First-principles data

At the PBE level, CdHgSeTe (space group P3m1) shows an average volume per atom of 33 Å³/atom. According to MACE-MPA-0 (machine-learned potential), Ba4PbZr5O15 (space group Cmmm) has an average volume per atom of 15 Å³/atom. In experiments on BP (F-43m), the volume is 11.77 Å³/atom (diffraction). At the PBEsol level, zinc-blende BP (space group F-43m) shows an average volume per atom of 12 Å³/atom. Experiment gives NbTe2 (C2/m) a volume of 26.20 Å³/atom (diffraction). At the LDA level, 1T-NbTe2 (space group P-3m1) shows an average volume per atom of 25 Å³/atom. According to PET-OMat-S (machine-learned potential), In2PtBi2 (space group C2/c) has an average volume per atom of 26 Å³/atom. As measured, MnSi (P213) has a volume of 11.84 Å³/atom (diffraction). At the PBEsol level, B20 MnSi (space group P213) shows an average volume per atom of 11 Å³/atom. When TaC (Fm-3m) is measured, the volume is 11.04 Å³/atom (diffraction). At the LDA level, TaC (space group P63/mmc) (started as NiAs type) shows an average volume per atom of 11 Å³/atom. At the PBE level, LuGaAl2O6 (space group Cm) shows an average volume per atom of 12 Å³/atom.